Calculated properties

- AlBNP (P3m1, no. 156), +2% biaxial strain in the (0001) plane, other dimensions held: HSE06@PBE calculated minimum vertical band gap 1.987 eV
- β-trisilicon tetranitride (P6₃/m, no. 176), +2.25% uniaxial strain along [0001], other dimensions held: mBJ calculated minimum vertical band gap 5.504 eV [experimental value: unstrained Si3N4 (γ, spinel, Fd-3m): band gap 5.05 eV (direct)]
- W2S3Se, sheet, +1.5% uniaxial strain along a shortest lattice vector: PBE0@PBE calculated minimum vertical band gap 3.025 eV
- Nb₂O₅ (diniobium pentoxide) (I4/mmm, no. 139): HSEsol calculated minimum vertical band gap 2.299 eV [experimental value: Nb2O5 (orthorhombic, Pbam): band gap 3.5 eV]
- HfSiC₂ (P3m1, no. 156), +1% uniaxial strain along [0001]: PBEsol calculated minimum vertical band gap 1.185 eV
- InAuS₃ (indium gold sulfide) (C2/c, no. 15), +2.4% biaxial strain in the (100) plane: RPBE+D3 calculated minimum vertical band gap 0.695 eV
- In₂YAlN₄ (indium yttrium aluminum nitride) (P3m1, no. 156): HSEsol calculated minimum vertical band gap 1.611 eV
- KLaSn2O6 (P4/mmm), +1.5% biaxial strain in the (110) plane: HSE06@PBE calculated minimum vertical band gap 3.757 eV
- NiPS₃ (nickel hexathiohypodiphosphate) (C2/m, no. 12), +1% biaxial strain in the (001) plane, other dimensions held: LDA calculated minimum vertical band gap 0.528 eV [experimental value: unstrained NiPS3 (C2/m): band gap 1.6 eV]
- chalcopyrite CuGaSe2 (I-42d): PBE0 calculated minimum vertical band gap 1.970 eV [experimental value: band gap 1.68 eV (chalcopyrite)]
- Li2ZrTeO6 (R3): GW (G0W0@PBEsol) calculated minimum vertical band gap 5.231 eV
- Ge2SeTe, sheet, +1% biaxial strain in its plane: HSE06@PBE calculated minimum vertical band gap 1.071 eV